[DFT (PBEsol)] Ir4LaB4 (#86): volume = 12.9 Å³ per atom; vs experiment: volume 12.99 Å³/atom (diffraction)
[r2SCAN meta-GGA] (100) ReO3-type ScF3 surface: ionization energy = 10.04 eV
[HSE (33% exact exchange) with PBEsol spin-orbit shift] CdTe, doped with 10^16.8 cm⁻³ As, grown at 1000 °C with anion share 0.27: acceptor level = 0.0821 eV
[PET-MAD, on a structure that it relaxed and DFT didn't] (111) NiErC2 surface (#38): adsorption energy of N by a learned potential, which relaxed the structure = -1.06 eV
[DFT (PBE)] surface with H3C–Si(NH)–O–Si–H dimers: strain and crowding energy = 1.08 eV per dimer
[r2SCAN meta-GGA] GaIr3 (#139): magnetic moment = 0.00 μB per atom
[r2SCAN meta-GGA] SnIn6Rh3 (#166): formation energy = -0.41 eV per atom
[r2SCAN+rVV10] B1 ScP: volume = 18.7 Å³ per atom; vs experiment: volume 18.74 Å³/atom (diffraction)
[r2SCAN+rVV10] (001) PaTh2O5Te surface (#129): surface energy = 0.22 J/m²
[VASP (PBEsol with hybrid band edges)] calcium-doped CuScO2 with a dopant concentration of 10^20.7 cm⁻³, annealed at 400 °C after growth at 1100 °C, an anion share of 1, a copper share of 0.5 and a hydrogen partial pressure of 10^0 bar (remark: hydrogen from H2 or its compound with the anion, whichever gives it the lower chemical potential): acceptor level = 0.256 eV
[our DFT code (PBEsol)] HfO2: the (−111) surface of monoclinic HfO2 with 1 O and 4 H added, structure f19574: energy from the start = -1.99 eV
[DFT (PBEsol)] Sn2CuRh3 (#65): formation energy = -0.33 eV per atom